Within HSE06 hybrid DFT, Sn2FeTe2F2 (P-4m2) (remark: doubtful: the cell isn't fully relaxed) is found to have a largest local magnetic moment (spin contribution) of 3.535 μ_B.

Within rev-vdW-DF2, FeGe2F6 (P-1) (biaxially strained by -3% in the (001) plane) is found to have a largest local magnetic moment (spin contribution) of 3.645 μ_B, an E_strain of 4.528 meV atom⁻¹ and an average in-plane stress (σxx + σyy)/2 (tensile > 0) of -1.250 GPa.

CsOsBr6 (R-3m) was studied in DFT-LDA, where its largest local magnetic moment (spin contribution) equals 1.530 μ_B.

CsMnF6 (R-3m) was studied in AM05+SOC, where its largest local magnetic moment (spin contribution) equals 1.839 μ_B and its maximum absolute site-resolved orbital moment m_orb equals 0.094 μ_B.

Within HSEsol, NiPtF6 (P312) is found to have a largest local magnetic moment (spin contribution) of 1.783 μ_B.

Mn6Te5S (R3) (+0.8% [11-20] uniaxial strain) was studied in DFT-LDA, where its largest local magnetic moment (spin contribution) equals 4.239 μ_B.

Within HSE06 hybrid DFT, Ba2MnAl2O6 (R-3m) is found to have a largest local magnetic moment (spin contribution) of 4.549 μ_B.

TiVO4 (Pmc21) was studied in HSE06 hybrid DFT, where its largest local magnetic moment (spin contribution) equals 0.838 μ_B.

Within HSE06 hybrid DFT, Sc4CoCu3 (P4/mmm) (remark: doubtful) is found to have a largest local magnetic moment (spin contribution) of 1.568 μ_B.

Sr2CuF6 (Cmce) was studied in B1WC, where its largest local magnetic moment (spin contribution) equals 0.764 μ_B.

Within HSE06 hybrid DFT, melilite-type Sr2MnGe2OS6 (ferromagnetic) is found to have a largest local magnetic moment (spin contribution) of 4.428 μ_B.

Within HSEsol, Sc2ZrCo3 (P4/mmm) is found to have a largest local magnetic moment (spin contribution) of 1.406 μ_B.

Rb2CoF4 (I4/mmm) (-1% [110] uniaxial strain) was studied in HSE06 hybrid DFT, where its largest local magnetic moment (spin contribution) equals 2.787 μ_B.

MnS2 (manganese disulfide) (P63mc) was studied in r²SCAN+rVV10, where its largest local magnetic moment (spin contribution) equals 3.165 μ_B. Experiment gives MnS2 (Pa-3) an ordered moment of 5 μB (for Mn, 4.2 K).

Ce2CN2O2 (P-3m1) was studied in r2SCAN meta-GGA, where its largest local magnetic moment (spin contribution) equals 0.959 μ_B.

Cr4ZrSe8 (P-3m1) (biaxially strained by +0.75% in the (0001) plane) was studied in HSE06 hybrid DFT, where its largest local magnetic moment (spin contribution) equals 3.069 μ_B.

CuNiO2 (C2/m) (two-up, one-down spin sequence) was studied in HSE06 hybrid DFT, where its largest local magnetic moment (spin contribution) equals 1.692 μ_B.

Within OFR2, CsCrS2O8 (P-3) is found to have a largest local magnetic moment (spin contribution) of 2.785 μ_B.

Within GGA-PBEsol, WV2O6 (C2) (AFM stacking of FM (110) layers) is found to have a largest local magnetic moment (spin contribution) of 0.713 μ_B and an energy relative to the ferromagnetically initialized configuration of 42.01 meV per V atom. Experiment gives WV2O6 (P42/mnm) an ordered moment of 0.9 μB (for V, neutron powder diffraction).

Within rSCAN, Cu2FeSnS4 (CFTS) (Fmm2) is found to have a largest local magnetic moment (spin contribution) of 3.236 μ_B.

ScMnF5 (C2/c) was studied in r2SCAN meta-GGA, where its largest local magnetic moment (spin contribution) equals 4.341 μ_B.

Within PBEsol+SOC, La2MnZnAs2S2 (P-4m2) is found to have a largest local magnetic moment (spin contribution) of 3.679 μ_B and a maximum absolute site-resolved orbital moment m_orb of 0.029 μ_B.

Within HSE06 hybrid DFT, CoTiCl6 (R-3) is found to have a largest local magnetic moment (spin contribution) of 2.706 μ_B and a median photon energy hν for optical transitions of 6.810 eV.

Within HSE06 hybrid DFT, Tl2CrFCl3 (Immm) is found to have a largest local magnetic moment (spin contribution) of 3.314 μ_B.